First-principles data

Formula; Symmetry; System; Method; Remark; Result; measured
Mg3Ni2PdGa3; P-6; +2% [11-20] uniaxial strain, lateral dimensions fixed; PBEsol; -; "density of states within about 0.2 eV of the Fermi energy 0.453 states/eV per atom; uniaxial stress (+ tensile, − compressive) 3.286 GPa"; -
ordered Y2Se0.5Te2.5; C2/m; at the lattice parameters of Y4STe5; r²SCAN-L; -; density of states within about 0.2 eV of the Fermi energy 0.158 states/eV per atom; -
SbGaSeTe2; R3m; at a pressure of 1 GPa; vdW-DF-C09; -; density of states within about 0.2 eV of the Fermi energy 0.185 states/eV per atom; -
Li7Cu; Fmmm; at the lattice parameters of Au7Cu; vdW-DF2; -; density of states within about 0.2 eV of the Fermi energy 0.465 states/eV per atom; -
PdAgF4; C2/m; -; SCAN+rVV10; -; density of states within about 0.2 eV of the Fermi energy 0.374 states/eV per atom; -
Ba2Zn2Sn; C2/c; -; SOGGA; -; density of states within about 0.2 eV of the Fermi energy 0.671 states/eV per atom; -
Ca2MgRhO6; R-3; -3.6% (0001) biaxial strain; rSCAN; not the ground state; "density of states within about 0.2 eV of the Fermi energy 0.698 states/eV per atom; largest atomic spin magnetic moment 0.000 μB"; -
Pb3SnSe4; I-42m; on the lattice of Cd3SnSe4; EV93; -; density of states within about 0.2 eV of the Fermi energy 0.390 states/eV per atom; -
BaMn2Ge2; I4/mmm; +2% biaxial strain in the (001) plane; r2SCAN; -; "density of states within about 0.2 eV of the Fermi energy 0.573 states/eV per atom; DOS spin polarization near E_F -3.07 %; largest atomic spin magnetic moment 3.269 μB"; unstrained BaMn2Ge2 (I4/mmm): ordered moment 3.6 μB (for Mn, 2 K, neutron diffraction)
Au2In2Bi; P-3m1; -; MS2; doubtful: the k-mesh, or the interpolation on it, may be too coarse; density of states within about 0.2 eV of the Fermi energy 0.408 states/eV per atom; -
GeSiC; P-3m1; -1.2% (0001) biaxial strain; r²SCAN+rVV10; -; "density of states within about 0.2 eV of the Fermi energy 0.161 states/eV per atom; E(ε) − E(0) 4.973 meV/atom; average in-plane stress (tensile positive) -4.442 GPa"; -
Mo3Co3Ni2; Pmm2; on the lattice of Mo3Co3Pt2; r2SCAN; -; "density of states within about 0.2 eV of the Fermi energy 0.919 states/eV per atom; DOS spin polarization near E_F -22.33 %; largest atomic spin magnetic moment 2.090 μB"; -
Sc2SiSe; R-3m; uniaxial [11-20] strain of -1.5%; MS-PBEl; -; "density of states within about 0.2 eV of the Fermi energy 0.211 states/eV per atom; mean carrier speed at the Fermi energy 5.296 10⁵ m/s"; -
Hf4Sb2AsP; P-3m1; -; OFR2; -; density of states within about 0.2 eV of the Fermi energy 0.226 states/eV per atom; -
MnP-type RuP; -; at a pressure of 4 GPa; TPSS; -; density of states within about 0.2 eV of the Fermi energy 0.535 states/eV per atom; -
IrCo8; I4/mmm; -; PBEsol+SOC; -; "density of states within about 0.2 eV of the Fermi energy 1.306 states/eV per atom; largest atomic spin magnetic moment 1.593 μB; maximum on-site orbital magnetic moment (absolute value) 0.076 μB"; -
MnCo4In3; R-3m; under biaxial strain of +1.5% in the (0001) plane, other dimensions fixed; HSE06; -; "density of states within about 0.2 eV of the Fermi energy 0.511 states/eV per atom; DOS spin polarization near E_F -55.86 %; largest atomic spin magnetic moment 3.927 μB"; -
TaNbS5; Pm; -; r2SCAN; -; density of states within about 0.2 eV of the Fermi energy 0.538 states/eV per atom; -
Lu3As2Se; P-3m1; at the lattice parameters of Sc3As2Se; HSE06; -; density of states within about 0.2 eV of the Fermi energy 0.184 states/eV per atom; -
TiRuIr2Si5; P3m1; at the lattice parameters of TiRuNi2Si5; PBEsol; -; density of states within about 0.2 eV of the Fermi energy 0.502 states/eV per atom; -
Ti2AlN MAX phase; -; uniaxial [0001] strain of +0.8%; rSCAN; -; density of states within about 0.2 eV of the Fermi energy 0.455 states/eV per atom; -
WBi2; I4/mcm; -; rev-vdW-DF2; -; density of states within about 0.2 eV of the Fermi energy 0.764 states/eV per atom; -
Ir5Co; Cmmm; -; LDA (VWN); -; density of states within about 0.2 eV of the Fermi energy 1.080 states/eV per atom; -
Sc3RuGa3Ge2; P-62m; -; PBEsol; -; density of states within about 0.2 eV of the Fermi energy 0.300 states/eV per atom; -